Rb4Au2O (space group C2/m) by r²SCAN -> lattice constant a 12.89 Å, b lattice parameter 4.379 Å, c lattice constant 9.248 Å
PdNiGe (space group P4/nmm) by r²SCAN -> lattice constant a 3.611 Å, c lattice constant 6.211 Å; vs experimental value: a = 3.595, c = 6.272 Å (PbFCl type, X-ray diffraction)
Hf3Si2 (space group P4/mbm), Zn(Si) center, sublattice concentration 1/12 by r²SCAN -> lattice constant a 7.034 Å, c lattice constant 3.635 Å, average distance from the dopant site to its 9 nearest neighbors 2.760 Å, change in cell volume per atom 0.270 %
Mg4MnPd5 (space group P4/mmm) by r²SCAN (remark: not the ground state) -> lattice constant a 3.040 Å, c lattice constant 16.82 Å, density 7.305 g/cc, average nearest-neighbor distance 2.723 Å, shortest nearest-neighbor distance 2.691 Å
cubic Laves phase EuPt2 by PBEsol -> lattice constant a 7.660 Å, density 16.02 g/cc, average nearest-neighbor distance 2.864 Å, mean interatomic distance between platinum and its 6 nearest neighbouring atoms 2.708 Å; vs experimental value: a = 7.731 Å (diffraction)
Sn2SSe (space group Pmc21) by r2SCAN+rVV10 -> lattice constant a 4.041 Å, b lattice parameter 4.532 Å, c lattice constant 11.40 Å, density 5.542 g/cc, average nearest-neighbor distance 2.663 Å, average interlayer spacing 5.700 Å
Zn7Se5Te2 (space group R3m) by r²SCAN -> lattice constant a 4.101 Å, c lattice constant 70.25 Å
ZrMoCN (space group P3), Sn substituting for Zr (3-fold site), 1 in 9 by r²SCAN -> lattice constant a 5.361 Å, c lattice constant 5.902 Å, average distance from the dopant site to its 3 nearest neighbors 2.202 Å, change in cell volume per atom 0.399 %
InAl3Sb4 (space group R3m) by HSE06 -> lattice constant a 4.427 Å, c lattice constant 43.43 Å, density 4.615 g/cc, average nearest-neighbor distance 2.686 Å, shortest nearest-neighbor distance 2.661 Å
W2MoSi5C8 (space group R3m), Ge(C) center (site 1 of 8), 4.17% Ge doping by r²SCAN -> lattice constant a 3.136 Å, c lattice constant 65.44 Å, average distance from the dopant site to its 3 nearest neighbors 2.277 Å, change in cell volume per atom 2.780 %
IrSn (space group P-3m1), Ti(Sn) center, sublattice concentration 1/18 by r²SCAN -> lattice constant a 3.983 Å, c lattice constant 5.627 Å, average distance from the dopant site to its 6 nearest neighbors 2.624 Å, change in cell volume per atom -0.466 %
V2GaC (space group P63/mmc), Al(Ga) center, sublattice concentration 1/8 by r²SCAN -> lattice constant a 2.912 Å, c lattice constant 12.82 Å, average distance from the dopant site to its 12 nearest neighbors 2.807 Å, change in cell volume per atom 0.028 %